DFT results

Calculations on TaVN2 [P-6m2, hexagonal] with DFT (PBE) yield a wavenumber of the lowest-lying optical phonon at the Brillouin zone centre (negative if imaginary) of 218.2 cm⁻¹. Calculations on Cd substituting for In in chalcopyrite CuInSe2 [I-42d] (1 in 8) with PET-MAD-S 1.6 (machine-learned potential) yield a substitution energy of 0.18 eV. Calculations on a (110)-oriented W6Mo surface [C2/m, monoclinic] (4.3 Å slab) with DFT (PBEsol) yield a DOS near EF (about ±0.2 eV) of 0.971 states/eV per atom. Calculations on a (110)-oriented YAuPb surface [F-43m, cubic] (4.8 Å slab) with DFT (PBE) yield a CBM depth below vacuum of 3.09 eV. Calculations on a (11-20)-oriented Y2CH2 surface [P-3m1, trigonal] (3.6 Å slab) with DFT (r2SCAN) yield a calculated band gap of 1.10 eV. Calculations on a two-dimensional (2D) nanosheet of CdI2-type tin(IV) selenide (3 monolayers) with PBE+D3(BJ) yield an average nearest-neighbor distance of 2.726 Å, a thickness d from the bottommost to the topmost atom of 15.24 Å and an average spacing between adjacent layers of 6.023 Å. With DFT (PBE), we obtain for the Mo_Nb defect in ordered Ta0.5Nb0.5C [R-3m, rhombohedral] (1 out of 7) a cell parameter a of 3.164 Å, a cell length c of 15.49 Å, a ⟨d⟩ from the doped site to its 6 NNs of 2.253 Å and a relative change in volume per atom of -0.490 %. With DFT (LDA), we obtain for the Br_S defect in NbWS2Se2 [P-6m2, hexagonal] (1 out of 8) a DOS near EF (about ±0.4 eV) of 0.449 states/eV per atom. With DFT (LDA), we obtain for ordered Si0.25Ge0.75O2 [C2, monoclinic] (remark: doubtful: it includes the strain energy of another functional's geometry) a mixing energy relative to SiO2 and GeO2 in the P41212 structure of 6.668 meV atom⁻¹. Calculations on a (010)-oriented m-zirconium dioxide surface (10.4 Å slab) with HSE06@PBE yield a calculated minimum direct band gap of 3.465 eV. Experimentally, bulk ZrO2 (monoclinic, P21/c) has a smallest direct gap of 5.3 eV (electron energy loss spectroscopy). Calculations on the neutral V_W defect (next to 2 S and 4 Se) in ordered W0.4Mo0.6S0.6Se1.4 [Cm, monoclinic] (supercell of 30 atoms) with r2SCAN+D3(BJ) yield a mean radial displacement of the defect's first coordination shell (positive outward) of 0.044 Å and a maximum host-atom displacement Δr_max of 0.466 Å. With DFT (LDA), we obtain for Pb3S2Se [P-3m1, trigonal] a mean atomic volume of 25.7 A^3/atom. With DFT (PBEsol), we obtain for the neutral P_Al defect in ordered AlSb0.75P0.25 [P-42m, tetragonal] (-1% biaxial (001) strain, 32-atom supercell, elemental reference states) a ΔEf of 1.72 eV. With PBE+D3(BJ), we obtain for ordered Ca3Si0.5Ge0.5O [Imm2, orthorhombic] (remark: doubtful: it includes the strain energy of another functional's geometry) a formation energy of -1.61 eV per atom. With DFT (PBEsol), we obtain for ordered YScAl0.5In0.5N3 [P2/m, monoclinic] an average bond length from In to its 6 closest atoms of 2.274 Å and an average bond length from Al to its 6 closest atoms of 2.231 Å. Calculations on Mn6MgInC2 [Fm-3m] with DFT (r2SCAN) (remark: doubtful) yield a GH of 84.93 GPa, a Hill Young's modulus EH of 200.7 GPa, a mixing energy relative to Mn3InC and Mn3MgC in the Pm-3m structure of -10.62 meV atom⁻¹, a Poisson's ratio from the Hill-averaged bulk and shear moduli of 0.182, a longitudinal wave velocity of the polycrystalline aggregate of 6.006 km/s and a speed of sound (shear waves, polycrystal) of 3.745 km/s. With RPBE, we obtain for a (11-20)-oriented copper indium telluride surface [P3m1, trigonal] (4.4 Å slab) (remark: doubtful: it includes the strain energy of another functional's geometry) a surface energy γ of 0.09 J/m^2. With DFT (PBEsol), we obtain for a neutral As vacancy in CaAlAs [P3m1] (27-atom cell) a DOS near EF (about ±0.4 eV) of 0.235 states/eV per atom. With DFT (r2SCAN), we obtain for Cd substituting for Ag in AgAl5 [C2/m] (1 in 6) a cell parameter a of 14.78 Å, a unit cell dimension b of 2.895 Å, a cell length c of 4.826 Å, a ⟨d⟩ from the doped site to its 12 NNs of 2.893 Å and a relative change in volume per atom of 0.894 %. With DFT (PBE), we obtain for a (110) film of CsCl (about 8 Å thick, with Ag for the outermost Cs) a calculated minimum direct band gap of 0.762 eV. With DFT (PBE), we obtain for the neutral Te_S defect (site 2 of 2) in Cd3SSeTe [P3m1, trigonal] (36-atom supercell, referenced to the pure elements) a ΔEf of 0.30 eV. With vdW-DF2, we obtain for a (10-10)-oriented hafnium mononitride surface [P63/mmc, hexagonal] (5.5 Å slab) a workfunction of 3.63 eV. When HfN (Fm-3m) is measured, the work function is 3.7 eV. With DFT (r2SCAN), we obtain for the neutral Ta_Mo defect in TaMoS2Se2 [R3m, rhombohedral] (supercell of 24 atoms) a DOS near EF (about ±0.4 eV) of 0.438 states/eV per atom. With HSE06@PBE, we obtain for GaAlS3 [C2/m, monoclinic] a calculated band gap of 2.33 eV. With DFT (PBE), we obtain for a (100)-oriented tetragonal diplatinum silicide surface (9.9 Å slab) a surface energy γ of 1.51 J/m^2. Calculations on a (001)-oriented RuNi2Cu2 surface [C2/m, monoclinic] (12.2 Å slab) with DFT (PBEsol) yield a surface energy γ of 2.11 J/m^2. Calculations on a thin (10-10)-oriented layer of ruthenium metal (about 9 Å thick, with cobalt in place of the outermost ruthenium) with DFT (PBEsol) yield a net magnetic moment μ of 0.36 Bohr magnetons per atom. With r2SCAN+D3(BJ), we obtain for a two-dimensional (2D) nanosheet of tolbachite (cupric chloride) [C2/m, monoclinic] (thickness 1 layer) a formation energy of -0.71 eV per atom. Calculations on a (001)-oriented lacunar spinel V4GaS8 surface [F-43m, cubic] (14.4 Å slab) with DFT (PBEsol) yield a DOS near EF (about ±0.2 eV) of 0.512 states/eV per atom, a spin polarization ratio near the Fermi energy of 10.32 % and a maximum local spin moment of 1.093 μ_B. Calculations on RhCu2 [I4/mmm, tetragonal] with DFT (PBE) yield a DOS near EF (about ±0.2 eV) of 1.077 states/eV per atom and a mean carrier speed at the Fermi energy of 3.180 10⁵ m/s. With PBEsol+D3(BJ)+SOC, we obtain for the (11-20) surface of LiGeSi [R3m] (7.7 Å film) a calculated band gap of 0.00 eV. Calculations on the W_Nb defect in TaNbC [P3m1, trigonal] (1 out of 9) with DFT (PBEsol) yield a DOS near EF (about ±0.4 eV) of 0.355 states/eV per atom.